First-principles data

InAl2Sb3 (space group I-4m2), (100) surface, 6.7 Å film / r²SCAN+D4 / conduction band minimum below the vacuum level: 4.70 eV
Y2Sc3N5 (space group #12), neutral N on the Sc site (site 2 of 2), 30-atom cell, μ_i = μ_i(pure element) / DFT-PBEsol / ΔE_f: 8.76 eV
NaTlIn2C2 (space group P-6m2), Zn substituting for Tl, 1 in 4 / DFT (r2SCAN) / substitutional energy: 1.04 eV
plumbous fluoride (space group #225), (111) slab, 6.8 Å thick / DFT-PBEsol / surface formation energy: 0.21 J/m²
Rh2O3(II)-type aluminum(III) oxide, (010) slab, 7.2 Å thick / DFT-PBEsol / mean nearest-neighbor separation: 1.836 Å / slab thickness d between the centres of the outermost atoms: 6.728 Å / smallest interatomic separation: 1.743 Å
Ag3BiSe3 (space group #161) / hybrid DFT (HSE06) / theoretical electronic band gap: 1.31 eV
trisilver arsenide (space group #194), (0001) slab, 9.6 Å thick / DFT-PBE / electron work function: 4.49 eV
alpha-GeTe (space group R3m), neutral Te-on-Ge antisite, under +1.6% of biaxial strain in the (0001) plane, 32-atom cell / DFT-PBEsol / mean outward NN displacement Δr around the defect: 0.114 Å / largest displacement of a host atom: 0.187 Å
KFe2As2 (space group #139) / DFT-PBEsol / magnetization M: 0.33 Bohr magnetons per atom
CdHgZnTe3 (space group #8) / MACE-MPA-0 (machine-learned potential) / ΔE_f: -0.39 eV/atom
Zn3S2Se (space group #44) / DFT (LDA) / lattice parameter along the a axis: 3.799 Å / unit-cell edge length b: 11.40 Å / c-axis length: 5.372 Å / calculated density: 4.841 g cm⁻³ / mean nearest-neighbor separation: 2.305 Å / smallest interatomic separation: 2.289 Å
TaMoS3Se (space group #156), In atom occupying a Ta lattice site, 1 of 4 replaced / DFT (LDA) / average DOS within approximately ±0.4 eV of the Fermi level: 0.250 states/eV per atom
SnPt2Se6 (space group C2/m), sheet, 1 layer / rev-vdW-DF2 (remark: doubtful: it includes the strain energy of another functional's geometry) / ΔE_f: -0.26 eV/atom
Al3As2Sb (space group Imm2), (100) surface, 10.3 Å film / DFT-PBEsol / conduction band minimum below the vacuum level: 4.57 eV
Y2GeI2 (space group #166) / PBE+D3(BJ) / lattice parameter along the a axis: 4.187 Å / c-axis length: 31.32 Å / calculated density: 5.284 g cm⁻³ / mean nearest-neighbor separation: 2.977 Å / mean interlayer spacing ⟨d⟩: 10.44 Å; vs observed: a = 4.213, c = 31.48 Å (3-layer polytype)
SnGeO4 (space group #14), (001) slab, 7.4 Å thick / HSE06@PBE / theoretical minimum direct band gap: 2.330 eV